Calculated properties

Compound & Space group & Case & Functional & Volume [Å³ per atom] & lab value \\
\hline
ScGaO$_{3}$ & P6$_{3}$cm & - & r2SCAN & 10.9 & - \\
Pt$_{3}$Cd$_{3}$Sn$_{2}$ & Pm & +2% uniaxial deformation along [001] & PET-OMAD-S (machine-learned potential) & 19.1 & - \\
α-SnSe & Pnma & -1.2% biaxial strain in the (100) plane & LDA & 25.2 & unstrained SnSe (Fm-3m): volume = 27.27 Å³/atom (diffraction) \\
Si & P6$_{3}$/mmc & - & PBEsol & 14.0 & Si (Fd-3m): volume = 20.02 Å³/atom (diffraction) \\
Ga2Al2B3As7 & I-4m2 & at 10 GPa & PET-OMat-S (machine-learned potential) & 17.4 & - \\
TiTaSi$_{4}$ & Amm2 & +1.5% (001) biaxial strain & MACE-MPA-0 (machine-learned potential) & 14.8 & - \\
CePtSn & Pnma & - & PET-OMat-S (machine-learned potential) & 23.2 & CePtSn (Pna21): volume = 23.07 Å³/atom (diffraction) \\
BaPd$_{2}$PAs & P4mm & - & PET-MAD-S 1.6 (machine-learned potential) & 21.6 & - \\
Ti$_{3}$Ta$_{2}$NbC$_{6}$ & P3m1 & +1.6% (0001) biaxial strain & PBEsol & 10.7 & - \\
BTaC2 & P63mc & - & RPBE & 10.8 & - \\
AgLiH2O2 & Pm & at 4 GPa & RPBE & 10.5 & - \\
MgCd$_{2}$ZnO$_{4}$ & Pm & +1% uniaxial deformation along [001] & PBEsol & 13.8 & - \\
HfTiO$_{4}$ & I4$_{1}$md & - & PBE & 11.7 & - \\
Li$_{2}$CdSnSi$_{2}$ & R3m & - & PBE & 20.8 & - \\
fcc NbH$_{2}$ & - & - & LDA & 7.6 & volume = 7.92 Å³/atom (diffraction) \\
ZrHfO$_{4}$ & P2/c & - & r2SCAN+D3(BJ)-ATM & 14.1 & - \\